Computed values

When GaAl3P2As2 (Amm2) (pressurized to 2 GPa) is calculated with revM06, the theoretical smallest direct gap is 3.426 eV.

When LiNbO3-type magnesium metatitanate (R3c) (biaxially strained by +2% in the (10-10) plane, cell otherwise fixed) is calculated with DD-r2SCANH, the theoretical smallest direct gap is 6.037 eV. As measured, unstrained MgTiO3 (geikielite, R-3) has a band gap of 3.7 eV.

We ran DD-RSH-CAM on MgY4Se7 (Cm) (+3% uniaxial strain along [010], other dimensions held) and found that its theoretical smallest direct gap is 2.304 eV.

When InBN2 (P-4m2) (+0.75% equibiaxial strain in (110)) is calculated with TPSSh, the theoretical smallest direct gap is 1.373 eV.

When Zn2AlBiO6 (R3) (-2% equibiaxial strain in (11-20)) is calculated with HSE06, the theoretical smallest direct gap is 2.603 eV.

We ran mTASK on PbHfO3 (lead hafnate) (Ima2) and found that its theoretical smallest direct gap is 4.037 eV. Experiment gives PbHfO3 (perovskite, Pbam) a band gap of 3.4 eV (optical measurement).

When Ba2PbF6 (Immm) (-0.8% biaxial strain in the (010) plane) is calculated with HSE06, the theoretical smallest direct gap is 6.801 eV, the energy relative to the unstrained cell is 0.780 meV/atom and the mean in-plane stress, positive in tension is -0.820 GPa.

We ran mTASK on Pb2Cd2SSe3 (Pm) ([001]–[010] shear strain: +3.6%) and found that its theoretical smallest direct gap is 1.427 eV.

When SeOF2 (Pca21) (at 4 GPa) is calculated with GW (G₀W₀@r2SCAN), the theoretical smallest direct gap is 6.111 eV.

We ran DD-r2SCANH on Rb3AsSe4 (I-43m) and found that its theoretical smallest direct gap is 3.285 eV.

When wurtzite ZnTe (P63mc) (+1.12% shear strain between [0001] and [1-100]) is calculated with BEEF-vdW, the theoretical smallest direct gap is 1.005 eV. As measured, ZnTe (P63mc) has a band gap of 2.3 eV (nanostructure, micro-photoluminescence of single nanowires at room temperature).

When Bi4As2Se3 (P-3m1) is calculated with HSE06+D3, the theoretical smallest direct gap is 0.813 eV.

We ran HSE06 on Ca3Al2As4 (C2/c) and found that its theoretical smallest direct gap is 1.725 eV.

We ran revPBE0 on SnSi5 (I-4m2) (+3% uniaxial strain along [001], other dimensions held) and found that its theoretical smallest direct gap is 1.746 eV.

When Cd2Si2P3Sb (C2) (on the lattice of Cd2Si2P3As) is calculated with r2SCAN+D3(BJ)-ATM, the theoretical smallest direct gap is 0.961 eV.

When YLu3C2F4 (Cm) is calculated with PBEsol, the theoretical smallest direct gap is 1.014 eV.

We ran HISS on KNaBa2Br6 (R3) (+0.75% equibiaxial strain in (0001)) and found that its theoretical smallest direct gap is 6.138 eV.

We ran DSH on PbPtO4 (I41md) (lattice fixed to that of SnPtO4) and found that its theoretical smallest direct gap is 3.143 eV.

We ran HSE06+D3(BJ) on Hf2SnSSe5 (P3m1) (+2.4% axial strain along [11-20] at fixed cross-section) and found that its theoretical smallest direct gap is 1.727 eV, its energy relative to the unstrained cell is 5.411 meV/atom and its uniaxial stress, positive in tension is 2.953 GPa.

We ran WC on LiNbO3-type lithium tantalate (pressurized to 15 GPa) and found that its theoretical smallest direct gap is 4.230 eV. In experiments on LiTaO3 (R3c) at ambient pressure, the smallest direct gap is 4.9 eV (298 K).

When Ge3Si (P-4m2) (-1.5% axial strain in the [001] direction) is calculated with r²SCAN, the theoretical smallest direct gap is 0.777 eV.

When LuInN2 (I41/amd) is calculated with HSEsol, the theoretical smallest direct gap is 2.180 eV.

We ran PBEsol on CuCdScS3 (Cm) and found that its theoretical smallest direct gap is 1.398 eV.

We ran r2SCAN+D3(BJ)+SOC on Na4RaP2 (R-3m) (-3% uniaxial strain along [1-100]) and found that its theoretical smallest direct gap is 1.249 eV.